Simulation summary

Within PBEsol, C-face 3C-SiC(111) terminated with 2/3 H and 1/3 Cl is found to have a reaction energy for surface grafting of 0.287 eV per site.
AlW$_2$B$_4$ (Immm, orthorhombic) was studied in r2SCAN, where its magnetic moment equals 0.0 μB/atom.
Within r2SCAN, Er$_4$Cu(C$_2$O$_4$)$_2$(HPO$_3$)$_4$(OH)·7H$_2$O (P1, triclinic) is found to have a theoretical density of 3.68 g/cm3 and an energy relative to the most stable decomposition products of 135 meV per atom.
Within PBEsol, Si: silicon with 1 As, 1 F and 2 H added, and 2 Si removed, structure 94e3b2 is found to have a ΔE vs. initial structure of -1.99 eV.
Al$_2$Np (Fd-3m, cubic) was studied in r2SCAN, where its magnetic moment equals 0.0 μB/atom. Experiment gives it a saturation moment per atom of 0.533 μB (0 K).
Within r2SCAN+rVV10, LaSrSbTe (P4/mmm, tetragonal) is found to have a volume of 36 Å³ per atom.
Within HSE06, half-Heusler IrTaGe is found to have a computed band gap of 1.6 eV. Experiment gives it a band gap of 1.64 eV (cubic half-Heusler (LiAlSi-type), ceramic, 300 K, UV-vis diffuse reflectance).
Within r2SCAN, LaIr3Al2 (P6/mmm) is found to have a theoretical density of 12.14 g/cm3, an energy relative to the most stable decomposition products of 40 meV per atom, a cohesive energy of the solid of 6.33 eV atom⁻¹ and a total DOS at the Fermi energy of 0.58 per eV per atom.
Within PBE, MgLa$_3$ (Pm-3m, cubic) is found to have a theoretical density of 5.43 g/cm3, a cohesive energy of the solid of 3.58 eV atom⁻¹ and a total DOS at the Fermi energy of 1.36 per eV per atom.
KLaPt4 (R-3m) was studied in r2SCAN+rVV10, where its E$_f$ equals -0.8 eV atom⁻¹.
Within r2SCAN, TlPd$_2$La (Fm-3m, cubic) is found to have a theoretical density of 10.63 g/cm3, an energy relative to the most stable decomposition products of 94 meV per atom, a cohesive energy of the solid of 4.17 eV atom⁻¹ and a total DOS at the Fermi energy of 0.56 per eV per atom.
ZrSb (P2$_1$3, cubic) was studied in r2SCAN, where its theoretical density equals 7.75 g/cm3, its energy relative to the most stable decomposition products equals 9 meV per atom, its cohesive energy of the solid equals 4.92 eV atom⁻¹ and its total DOS at the Fermi energy equals 0.44 per eV per atom.
Within PBE, CdSe (cadmium selenide) (Fm-3m, cubic) is found to have a magnetic moment of 0.0 μB/atom.
Within r2SCAN, ZrSiTe (zirconium silicon telluride) (P4/nmm, tetragonal) is found to have a magnetic moment of 0.0 μB/atom.
Within HSE06, HgZn2F6 (Pbcn) is found to have a computed minimum vertical gap between the valence and conduction bands of 4.31 eV.
Within HSE06, Hg(NO3)2 (Ccce) is found to have a computed minimum vertical gap between the valence and conduction bands of 3.57 eV.